Computed values

Q: What does r2SCAN+rVV10 give for the cesium rubidium yttrium chloride CsRb2YCl6 in #14?
A: The nearest neighbours (Y–Cl) is 2.63 Å, the nearest neighbours (Rb–Cl) is 3.21 Å and the nearest neighbours (Cs–Cl) is 3.32 Å.

Q: What does r2SCAN give for the titanium platinum silicide Ti2Pt8Si in #71?
A: The colour CIELAB (L*) is 81, the colour CIELAB (a*) is -1, the colour CIELAB (b*) is -1 and the colour CIELAB (C*) is 1.

Task: estimate the r2SCAN+rVV10 result for Cs2NbSeS2 in #12.
Answer: computed least direct gap 1.35 eV

Task: estimate the r2SCAN result for the Ba-Cu-Ga compound BaCu5Ga2 in #71.
Answer: nearest neighbours (Cu–Cu) 2.37 Å, nearest neighbours (Cu–Ga) 2.39 Å and nearest neighbours (Ba–Cu) 3.28 Å

Q: What does r2SCAN give for Pd6In2P in P-62m?
A: The permittivity at 633 nm (ε1) is 0.51 and the permittivity at 633 nm (ε2) is 29.

Task: estimate the r2SCAN+rVV10 result for Th4GeAsTe2 in #10.
Answer: colour CIELAB (L*) 57, colour CIELAB (a*) -2, colour CIELAB (b*) -8 and colour CIELAB (C*) 8

Q: What does r2SCAN+rVV10 shifted to the HSE06 gap give for C8H20F6N4O6PRh2 in #2?
A: The refractive index at long wavelengths is 1.72, the electronic permittivity is 2.97, the refractive index at 589 nm is 1.80, the birefringence at long wavelengths is 0.182, the birefringence at 589 nm is 0.340 and the onset of direct absorption at 1 per μm is 1.87 eV.

Task: estimate the r2SCAN result for VMo4Cr in P4/mmm.
Answer: interband ε2 (3 eV) 23 and interband ε2 (5 eV) 18

Task: estimate the r2SCAN result for Ag2V3SbS6 in #38.
Answer: formation energy -0.79 eV/atom

Task: estimate the r2SCAN result for the Ca-Cu-Au compound Ca2CuAu6 in #164.
Answer: unscreened plasma energy of free electrons 5.22 eV, least unscreened plasma energy over polarisations 4.69 eV, plasmonic quality −ε1/ε2 at 633 nm 0.96, sunlight absorbed by an opaque piece 31 %, daylight through a 10 nm film 36 % and width of hyperbolic range 0.00 eV

Q: What does r2SCAN+U give for the potassium chromium uranium oxide KCrUO6 in #14?
A: The volume is 15.6 Å³/atom.
When it is measured, the volume is 15.29 Å³/atom (293 K, diffraction).

Q: What does r2SCAN give for YbB2O4 in Pbcn?
A: The volume is 11.2 Å³/atom.